Calculated properties

1. vacancy-ordered double perovskite cesium hexaiodostannate: HSEsol (remark: the highest polar mode's) TO phonon at Γ 169 cm⁻¹
2. CsCl-type IrLu: PET-OMATPES (a learned potential that was trained on r²SCAN), at its own relaxed structure and not DFT's volume 18 Å³/atom; vs experiment: volume 18.50 Å³/atom (diffraction)
3. Sr4V2O4(Se2O5)(SeO3)4 (Fdd2): vdW-DF2 energy of formation -2.0 eV/atom
4. cuprous chromite (CuCrO2) (R-3m): PBE+U calculated band gap 1.7 eV; vs experiment: band gap 3.2 eV